- C15 Laves phase BaPd2 in Fd-3m, neutral Ba vacancy, 24-atom cell, Pd-rich: PET-OMat-S (machine-learned potential) energy of formation -0.36 eV
- WMoSTe<sub>3</sub> in P3m1, neutral molybdenum-site vacancy, 24-atom cell, from the pure elements: PET-OMat-S (machine-learned potential) (remark: doubtful: it includes the strain energy of another functional's geometry) energy of formation 3.38 eV
- Mo in Im-3m, neutral Mo vacancy, 32-atom cell, from the pure elements: PBEsol (remark: doubtful) energy of formation 2.92 eV; vs measured: Mo (Im-3m): vacancy formation energy 3 eV (by positron annihilation)
- copper tantalum oxide CuTaO<sub>3</sub> in Cmcm, neutral oxygen-site vacancy (3-fold site), 30-atom cell, from the pure elements: PBEsol (remark: doubtful: it includes the strain energy of another functional's geometry) energy of formation 4.17 eV
- intermetallic Au<sub>5</sub>Sn in R32, neutral tin-site vacancy, 24-atom cell, Sn-rich: SevenNet-0 (machine-learned potential) (remark: doubtful: it relaxed to a cell whose proportions differ from the given one's by over 8%) energy of formation 0.59 eV
- Al<sub>3</sub>P<sub>2</sub>As in P3m1, neutral phosphorus-site vacancy (site 1 of 2), 24-atom cell, from the pure elements: PBEsol (remark: doubtful: it includes the strain energy of another functional's geometry) energy of formation 3.75 eV
- K2SnO3 in Pnma, neutral O vacancy (next to 1 Sn), 24-atom cell, from the pure elements: SevenNet-0 (machine-learned potential) energy of formation 2.80 eV
- zirconium tin telluride ZrSnTe in P4/nmm, neutral interstitial zirconium, 24-atom cell, from the pure elements: PET-MAD-S 1.6 (machine-learned potential) energy of formation 3.50 eV
- In3Al3N4P2 in P3m1, neutral In-on-Al antisite (next to 3 N and 1 P), 36-atom cell, from the pure elements: PET-OMat-S (machine-learned potential) energy of formation 0.95 eV
- Te-I, neutral fluorine at an interstitial site, 27-atom cell, from the pure elements: PBE+D4 (remark: doubtful: it includes the strain energy of another functional's geometry) energy of formation -1.62 eV
- gallium aluminum nitride GaAlN<sub>2</sub> in R-3m, neutral aluminum-site vacancy, 32-atom cell, from the pure elements: PBEsol+D3 (remark: doubtful: it includes the strain energy of another functional's geometry) energy of formation 7.81 eV
- gallium aluminum nitride GaAl<sub>3</sub>N<sub>4</sub> in R-3m, neutral nitrogen-site vacancy (next to 6 Al), 32-atom cell, from the pure elements: MACE-MPA-0 (machine-learned potential) energy of formation 5.11 eV